Within PET-OMAD-S (machine-learned potential), Re3Bi2S3 (P-62m) is found to have a stiffness matrix element C44 of 53.77 GPa. Within PBEsol, WNiSi (#38) (pressure: 6 GPa) is found to have a theoretical Eg of 0.00 eV. Within optB86b-vdW, BaAl2HfO6 (#121) is found to have a directionally averaged hole effective mass (harmonic mean) of 0.992 mₑ. Within PBE, ScY2AlO6 (#146) is found to have a density ρ of 4.638 g/cm³, a mean distance to the closest neighbouring atom of 2.039 Å, a unit-cell parameter a of 5.482 Å, a c-axis lattice parameter of 14.27 Å and a ⟨dNN⟩ (Y site, 6-fold coordination) of 2.283 Å. stannic oxide (#15) was studied in revPBE+D3(BJ), where its theoretical minimum vertical band gap equals 1.097 eV. When SnO2 (tetragonal, P42/mnm) is measured, the band gap is 3.6 eV. Within PBEsol, Cr6Cu2CN (Fm-3m) (+3.6% biaxial strain in the (111) plane) is found to have a unit-cell parameter a of 7.604 Å, a density ρ of 7.051 g/cm³, a mean distance to the closest neighbouring atom of 2.039 Å, a shortest center-to-vertex distance in the Cr coordination polyhedron of 1.891 Å, a distance from chromium to the furthest atom in its first coordination sphere of 1.911 Å and a strain component in the direction normal to (111) of -3.852 %. Within PBEsol, ScInO3 (#161) (+1.5% biaxial strain in (10-10), no Poisson relaxation) is found to have a theoretical minimum vertical band gap of 2.643 eV. CoNiAs2 (#164) (under uniaxial strain of -0.8% in the [11-20] direction) was studied in PBE, where its lowest zone-center optical phonon frequency (negative if imaginary) equals 114.4 cm⁻¹. zirconium dioxide (#137) was studied in PBEsol, where its unit-cell parameter a equals 3.587 Å, its c-axis lattice parameter equals 5.176 Å, its density ρ equals 6.145 g/cm³, its mean distance to the closest neighbouring atom equals 2.077 Å and its shortest Zr–X distance (X any atom) equals 2.077 Å. As measured, it has a = 3.599, c = 5.159 Å (powder X-ray diffraction) and a density of 6.1 g/cm³ (tetragonal, theoretical density). Within PET-OMat-S (machine-learned potential), ordered PbTe0.5S0.5 (#69) is found to have a mean atomic volume of 29.8 Å^3/atom. Cu2MnN2 (#164) was studied in SevenNet-l3i5 (machine-learned potential) (remark: doubtful: it relaxed to a cell whose proportions differ from the given one's by over 8%), where its lowest zone-center optical phonon frequency (negative if imaginary) equals -91.53 cm⁻¹. CoPt2NiSi4 (#6) (pressure: 1.5 GPa) was studied in PBEsol, where its density of states N(E) averaged over approximately EF ± 0.2 eV equals 0.284 states/eV per atom. Ti2MoVSi4 (Pmm2) was studied in PET-OMat-S (machine-learned potential), where its G_Hill equals 65.02 GPa, its VRH-averaged elastic modulus E equals 171.1 GPa, its Poisson's ratio νH in the Hill approximation equals 0.316, its polycrystalline longitudinal sound velocity equals 6.898 km/s, its polycrystalline transverse sound velocity equals 3.580 km/s and its θD from elastic constants equals 489.0 K. Si2CN (R-3m) was studied in optB88-vdW (remark: doubtful: it includes the strain energy of another functional's geometry), where its formation enthalpy equals 0.32 eV per atom. FeB-type titanium monosilicide (#62) ((001)-plane biaxial strain: -2.25%) was studied in PBE, where its mean atomic volume equals 14.4 Å^3/atom. Within MACE-MPA-0 (machine-learned potential), In6NP2As3 (#156) (remark: without LO-TO splitting) is found to have a highest Γ-point phonon frequency of 514 cm⁻¹. Within MACE-MPA-0 (machine-learned potential), Ag3In4 (#139) (remark: without LO-TO splitting) is found to have a highest Γ-point phonon frequency of 129 cm⁻¹. NbNO (I41md) was studied in SevenNet-l3i5+D3(BJ) (machine-learned potential), where its energy relative to the P21/c phase equals 127.2 meV atom⁻¹. rock-salt silver(I) chloride ((111)-plane biaxial strain: +1.6%) was studied in r2SCAN, where its lowest zone-center optical phonon frequency (negative if imaginary) equals 114.3 cm⁻¹. BST50 (#44) ((001)-plane biaxial strain: -1.5%) was studied in MACE-MPA-0 (machine-learned potential), where its mean atomic volume equals 12.6 Å^3/atom. Within revPBE, Ga3NSb2 (#119) is found to have a mean atomic volume of 23.9 Å^3/atom. Within PBE, NbW2Ga6 (#21) (using the NbW2Al6 cell parameters) is found to have a density of states N(E) averaged over approximately EF ± 0.2 eV of 0.661 states/eV per atom. orthorhombic calcium titanium oxide ((001)-plane biaxial strain: +2%) was studied in r2SCAN, where its electron effective mass equals 0.75 mₑ. B1 cesium fluoride (+3% biaxial strain in (001), no Poisson relaxation) was studied in PBEsol, where its lowest zone-center optical phonon frequency (negative if imaginary) equals 79.37 cm⁻¹. Within MACE-MPA-0 (machine-learned potential), ScNbO4 (P21) (remark: without LO-TO splitting) is found to have a highest Γ-point phonon frequency of 744 cm⁻¹. Au3Cu3Sn2 (#187) was studied in PET-OMat-S (machine-learned potential), where its mean atomic volume equals 17.5 Å^3/atom. Within PBE+D3, α-lithium nitride ((0001)-plane biaxial strain: -1%) is found to have a theoretical minimum vertical band gap of 1.365 eV. Within vdW-DF2, RbKMg2F6 (Fm-3m) is found to have a lowest zone-center optical phonon frequency (negative if imaginary) of 100.7 cm⁻¹. Within PET-OMat-S (machine-learned potential), Cs2NaLaCl6 (P4/mmm) (at 8 GPa) is found to have a mean atomic volume of 27.4 Å^3/atom. Within r2SCAN, TiWO5 (Pm) (+1% biaxial strain in the (001) plane) is found to have a unit-cell parameter a of 6.205 Å, a b-axis length of 3.745 Å, a c-axis lattice parameter of 7.311 Å, a density ρ of 6.100 g/cm³, a mean distance to the closest neighbouring atom of 1.867 Å and a shortest center-to-vertex distance in the Ti coordination polyhedron of 1.877 Å. Cd2SnO4 (Fd-3m) was studied in PBE, where its G_Hill equals 35.60 GPa, its VRH-averaged elastic modulus E equals 97.51 GPa, its stiffness matrix element C11 equals 160.6 GPa, its stiffness matrix element C12 equals 106.6 GPa, its stiffness matrix element C44 equals 42.87 GPa and its Poisson's ratio νH in the Hill approximation equals 0.370. Within GW (G₀W₀@PBE), wurtzite InP (P63mc) is found to have a theoretical minimum vertical band gap of 1.412 eV. Measurements on InP (P63mc) find a band gap of 1.42 eV (nanostructure, 300 K, photoluminescence).